Calculated properties

| Crystal | Symmetry | Case | measured | Theory | Volume [Å³ per atom] |
|---|---|---|---|---|---|
| orthorhombic TiCo2NiSi2 (titanium cobalt nickel silicide) | Pmc21, No. 26 | +1.5% uniaxial strain along [100] | - | PBEsol | 11.5 |
| hexagonal intermetallic Ru9Rh | P-6m2, No. 187 | -2.4% biaxial strain in the (0001) plane | - | PET-OMat-S (machine-learned potential) | 13.3 |
| trigonal As3BGa2 | P3m1, No. 156 | +1.2% biaxial strain in the (10-10) plane | - | PET-MAD-S 1.6 (machine-learned potential) | 20.0 |
| trigonal AlB3N2P2 | P3m1, No. 156 | - | - | r2SCAN+D3(BJ) | 10.8 |
| Fe3CoB2 | Fmm2 | - | - | PBE | 8.9 |
| cubic nonacobalt octasulfide | Fm-3m, No. 225 | - | volume = 14.39 Å³/atom (diffraction) | PBEsol | 13.2 |
| rhombohedral Cd2GeO6Si | R3, No. 146 | - | - | PBEsol | 10.9 |
| trigonal ordered WSe1.25Te0.75 | P3m1, No. 156 | - | - | rev-vdW-DF2 | 22.5 |
| α-germanium monotelluride | R3m, No. 160 | +1.5% biaxial strain in the (0001) plane | unstrained GeTe (Fm-3m): volume = 27.16 Å³/atom (diffraction) | PBE | 28.4 |
| orthorhombic LiTa2O5 (lithium tantalum oxide) | Pnma, No. 62 | - | - | r2SCAN | 12.6 |
| GeSi3C3Sn | Cm | +2.25% biaxial strain in the (001) plane | - | r2SCAN | 14.5 |
| tetragonal BaAl2TiO6 (barium aluminum titanium oxide) | P4/mmm, No. 123 | - | - | PBEsol | 10.2 |
| B2 caesium chloride | - | at 2 GPa | CsCl (Pm-3m) at ambient pressure: volume = 35.04 Å³/atom (diffraction) | MACE-MPA-0 (machine-learned potential) | 33.5 |
| triclinic GeO8SiSn2 | P1, No. 1 | -1.6% biaxial strain in the (010) plane | - | r2SCAN | 17.8 |
| rhombohedral NaLa2FeO6 (sodium lanthanum iron oxide) | R-3, No. 148 | +1% biaxial strain in the (11-20) plane | - | PBEsol | 12.2 |
| trigonal Ga2AlP3 (gallium aluminum phosphide) | P3m1, No. 156 | - | - | PET-OMAD-S (machine-learned potential) | 20.2 |